NdMoReO8 (P21/c): theory against experiment

Volume
- calculated, r²SCAN: 17.05 Å³/atom
- expt.: 16.82 Å³/atom (diffraction)